First-principles data

compound & symmetry & case & method & remark & magnetic moment per atom [μ_B/atom] & experiment \\
\hline
cubic MgMnO$_3$ & Pm-3m, No. 221 & - & DFT-PBEsol & - & 0.60 & - \\
tetragonal LiMg$_6$FeO$_8$ & P4/mmm, No. 123 & - & DFT (r2SCAN) & - & 0.31 & - \\
tetragonal distrontium rhodate (Sr$_2$RhO$_4$) & I4/mmm, No. 139 & - & r2SCAN+rVV10 & - & 0.16 & - \\
B2 CuZr & - & -0.8% uniaxial deformation along [110] & DFT (r2SCAN) & doubtful & 0.00 & - \\
Fe2Co3Ag3 & P4mm & +1.5% uniaxial strain along [001] & r2SCAN+rVV10 & - & 1.42 & - \\
orthorhombic EuRe$_2$BSi & Cmcm, No. 63 & - & PBE+U & - & 1.39 & - \\
Sr2HfMnO6 & P4/mmm & +2.4% biaxial strain in the (001) plane & DFT-PBEsol & not the ground state & 0.30 & - \\
orthorhombic MnFe$_2$Pd$_2$Ni$_7$ & Pmm2, No. 25 & +0.8% uniaxial deformation along [010] & TPSS & - & 1.25 & - \\
orthorhombic WMoFeB$_2$ & Cmmm, No. 65 & - & DFT-PBEsol & - & 0.33 & - \\
orthorhombic Ir$_3$Co & Cmmm, No. 65 & +2.25% biaxial strain in (001), no Poisson relaxation & PW91 & - & 0.00 & - \\
tetragonal MnFeCo$_3$Ni$_3$ & P-4m2, No. 115 & - & r2SCAN+rVV10 & - & 1.66 & - \\
orthorhombic Ta$_2$CrC$_3$ & Immm, No. 71 & +2% isotropic strain within the (001) plane & DFT-PBEsol & - & 0.34 & - \\
Heusler Ni$_2$MnIn & - & -1.6% isotropic strain within the (001) plane & PW91 & - & 1.09 & unstrained Ni2MnIn (Fm-3m): saturation moment per atom 1.1 μB (powder, ground-state spontaneous magnetisation) \\
MnTiO$_2$Br$_2$ & - & 2D sheet & DFT-PBEsol & - & 0.83 & - \\
TaMn3Zn4 & Cmmm & -1.5% biaxial strain in the (100) plane & DFT-PBEsol & - & 0.96 & - \\
monoclinic CuZn$_3$O$_4$ & C2/m, No. 12 & -1.5% isotropic strain within the (001) plane & DFT (r2SCAN) & - & 0.12 & - \\